DFT results

Experimentally, AlN (P63mc) has a volume of 10.43 Å³/atom (diffraction). According to r²SCAN+rVV10, aluminium nitride has a volume of 10.4 A^3/atom. At the PET-OMAD-S (machine-learned potential) level, Hf4S7Se (R3m) shows a heat of formation of -1.56 eV/atom. At the vdW-DF2 level, VPtSe4 (C2/m) shows a calculated bandgap energy of 0.00 eV. At the GGA-PBEsol level, TiIn3O6 (R3) (under uniaxial strain of +3.6% in the [11-20] direction, other dimensions fixed) shows an average nearest-neighbor distance ⟨dNN⟩ of 2.066 Å, a minimum first-shell coordination distance d_min of In of 2.147 Å and a maximum first-shell bond length around indium of 2.439 Å.